Computed values

| Compound | Symmetry | System | expt. | Functional | Remark | Net moment [μB per atom] |
|---|---|---|---|---|---|---|
| CrMnS₄ | #164 | superlattice, 2/2 stacking | - | optB88-vdW | - | 0.17 |
| Fe₂MnGe | #123 | - | Fe2MnGe (hexagonal DO19, P63/mmc): saturation moment per atom = 1.212 μB (5 K, vibrating sample magnetometry) | TM | - | 1.52 |
| Ni₅Mn | #38 | - | - | LDA | - | 0.94 |
| NiCu | #164 | superlattice, 2/2 stacking | - | vdW-DF | - | 0.19 |
| HfCrCu6 | P4/mmm | 1 + 1 superlattice | - | r2SCAN | - | 0.59 |
| SnCoCa | #129 | - | - | PBEsol | - | 0.19 |
| CoPt₂ | #139 | - | - | PBEsol | - | 0.87 |
| VCa₂O₃ | #164 | - | - | r²SCAN+D3(BJ) | not the ground state | 0.50 |
| BaSrCuO3 | Pmmn | 2 + 2 superlattice | - | PBEsol | doubtful | 0.03 |
| Ga₂Pu | #191 | - | - | vdW-DF-cx | - | 1.84 |
| GaAlCo₄Fe₂ | #129 | superlattice, 2/2 stacking | - | r2SCAN | - | 1.27 |
| Ni₄Fe | #87 | - | Ni0.8Fe0.2 (alloy, Fm-3m): saturation moment per atom = 1 μB | AM05+SOC | - | 1.01 |